Computed values

Ag3O4Sb [C2/c, no. 15]; SevenNet-0 (machine-learned potential); volume 16.5 Å³ per atom
MnFe3N4 (manganese iron nitride) [Amm2, no. 38]; PBEsol; volume 9.2 Å³ per atom
Ga2Ge2S5 [P-3m1, no. 164]; r2SCAN+rVV10; volume 19.0 Å³ per atom
TaHf2P3 [Immm], at 3 GPa; SevenNet-l3i5 (machine-learned potential); volume 17.0 Å³ per atom
YAuOS [Cmme], -1% biaxial strain in the (001) plane; PBEsol; volume 16.9 Å³ per atom
intermetallic SrPd5 [F-43m, no. 216]; r2SCAN; volume 18.0 Å³ per atom; vs lab value: SrPd5 (P6/mmm): volume 18.37 Å³/atom (diffraction)
intermetallic Nb2CoZn [P4/mmm, no. 123]; HSE06; volume 14.9 Å³ per atom
CS14 [R-3m, no. 166], +1.5% biaxial strain in the (0001) plane; r2SCAN+D3(BJ); volume 26.1 Å³ per atom; vs lab value: unstrained CS14 (R-3m): volume 25.30 Å³/atom (diffraction)
Hf4CdC3 (hafnium cadmium carbide) [P63/mmc, no. 194]; PBEsol; volume 14.7 Å³ per atom
RhPdO2 [R-3m]; r2SCAN; volume 12.1 Å³ per atom
NaCuIn2Se4 (sodium copper indium selenide) [Aem2, no. 39]; r2SCAN; volume 27.5 Å³ per atom
CH6N4O4 [P21/c, no. 14]; HSE06+D3; volume 8.8 Å³ per atom; vs lab value: volume 9.09 Å³/atom (296 K, diffraction)
VTeS [P2/m], spins ferromagnetic; HSE06+D3(BJ); volume 19.9 Å³ per atom
intermetallic LaYMgAl [P4mm, no. 99]; r2SCAN; volume 27.5 Å³ per atom
intermetallic VPdAu [Pmmm, no. 47], +2% uniaxial strain along [001]; r2SCAN; volume 15.1 Å³ per atom
CNa4SSr [P-6m2, no. 187]; r2SCAN; volume 23.4 Å³ per atom
Cu3GeO4 [I-42m, no. 121]; r2SCAN+rVV10; volume 11.5 Å³ per atom
Sr2SiO4 [I4/mmm]; rigid-ion Morse (force field); volume 12.5 Å³ per atom
Sr2CuWO6 [I4/m], +1.5% biaxial strain in the (100) plane; CHGNet 0.3.0 (machine-learned potential); volume 13.2 Å³ per atom; vs lab value: unstrained Sr2CuWO6 (I4/m): volume 12.40 Å³/atom (diffraction)
C5H9NO6S [P-1, no. 2], +3% uniaxial strain along [001]; rVV10; volume 9.8 Å³ per atom; vs lab value: unstrained C5H9NO6S (P-1): volume 10.08 Å³/atom (295 K, diffraction)
GeLa6S2Te3 [C2/m, no. 12], -1.2% uniaxial strain along [010]; PBEsol; volume 29.2 Å³ per atom
Mn3NP [Cmcm, no. 63], spins ferromagnetic; r2SCAN; volume 10.9 Å³ per atom
C6H10Cl4N4Pt [P-1, no. 2]; rVV10; volume 12.4 Å³ per atom; vs lab value: volume 12.15 Å³/atom (293 K, diffraction)
Cu2Se3Si [Cc, no. 9], -2.4% biaxial strain in the (010) plane; r2SCAN; volume 20.1 Å³ per atom